Computed values

| crystal | symmetry | system | method | calculated band gap [eV] | experiment |
|---|---|---|---|---|---|
| beta-GaAlO3 | C2/m | (100) surface, 11.8 Å film | PBEsol | 2.8 | GaAlO3 (alloy, R-3c): band gap = 6.45 eV (film, XPS energy-loss onset) |
| ScVSi2 | Pmn21 | (100) surface, 7.2 Å film | rSCAN | 0.0 | - |
| platinum digermanide (PtGe$_2$) | #58 | (010)-oriented surface, 12.4 Å film | r2SCAN | 0.0 | bulk PtGe2 (Pnnm): band gap = 0 eV (metallic, no gap) |
| InScGa$_2$Al$_2$N$_6$ | #8 | - | HSEsol | 3.0 | - |